DFT results

Within DFT (LDA), GeSiCSn (Pmn21) is found to have a near-Fermi-level density of states (DOS, window half-width ≈ 0.2 eV) of 0.279 states/eV per atom. Within DFT-PBE, Bi2TiAlO6 (Amm2) is found to have a magnetization M of 0.04 μ_B/atom. cubic zirconium monophosphide (at 5 GPa) was studied in LAK, where its calculated band gap equals 0.00 eV. ordered CdS₀.₆Se₀.₂Te₀.₂ (Imm2) was studied in DFT-PBE, where its volume equals 28.7 Å³ per atom. Within DFT-PBEsol, ordered In₀.₅Al₀.₅N (R3̄m) is found to have a density of 6.762 g/cm^3, an average nearest-neighbor distance of 2.139 Å, an a of 3.076 Å, a lattice parameter c of 15.27 Å and a mean bond length between the In site and its 6 nearest neighbours of 2.288 Å. Within HSE06@PBE, GeSi₂O₆ (C222) (-1.6% biaxial strain in the (010) plane) is found to have a calculated direct band gap of 6.424 eV. TiCeO₂S (P4/mmm) was studied in DFT-PBE, where its calculated band gap equals 0.00 eV. Within GFN1-xTB (tight binding), ordered Cd₀.₅Zn₀.₅Ga₂O₄ (F4̄3m) (+1% uniaxial strain along [001]) is found to have a strain energy per atom of 0.192 meV per atom and a σ_uniaxial (tensile > 0) of 0.531 GPa. Within CHGNet 0.3.0 (machine-learned potential), ScAsO₄ (scandium orthoarsenate) (I4̄) is found to have an elastic constant C11 of 15.61 GPa, an elastic constant C12 of 1.39 GPa, an elastic constant C13 of 10.27 GPa, an elastic constant C33 of 27.68 GPa and an elastic constant C44 of -6.57 GPa. Hf₃S₄Se₂ (Cm) (+1% biaxial strain in the (010) plane) was studied in SevenNet-0+D3(BJ) (machine-learned potential), where its volume equals 22.5 Å³ per atom. Within DFT-r2SCAN, ScNbO₄ (scandium orthoniobate) (P4̄m2) (on the lattice of AlNbO4) (remark: doubtful) is found to have an average electron effective mass of 0.69 mₑ. Within DFT-PBEsol, TiGe (F-43m) (on the lattice of SnGe) is found to have a shear modulus (VRH average) of 4.70 GPa, a Hill Young's modulus E_H of 13.41 GPa, an elastic constant C11 of 34.54 GPa, an elastic constant C12 of 28.02 GPa and an elastic constant C44 of 6.01 GPa. CsPbCl₃ (caesium lead chloride) (Pnma) was studied in PW91, where its volume equals 34.8 Å³ per atom. Experimentally, CsPbCl3 (Pm-3m) has a volume of 35.22 Å³/atom (diffraction). MnCo3Ni (R3m) was studied in DFT-PBEsol, where its magnetization M equals 0.86 μ_B/atom. elemental silicon-III was studied in DFT-PBE, where its density equals 2.520 g/cm^3, its average nearest-neighbor distance equals 2.343 Å, its a equals 6.666 Å and its mean bond length between the Si site and its 4 nearest neighbours equals 2.384 Å. Measurements on it find a density of 2.559 g/cm³ (Si-III (gamma), cubic, metastable, after pressure release) and a = 6.636 Å (Si-III (BC8), metastable, recovered to ambient pressure). Within DFT-PBE, YScO₃ (yttrium orthoscandate) (Pnma) (+4.5% biaxial strain in the (001) plane) is found to have an orientationally averaged effective hole mass (harmonic average) of 1.154 mₑ, a strain energy per atom of 41.23 meV per atom and a direction-averaged in-plane stress σ_ip (positive for tension) of 11.20 GPa.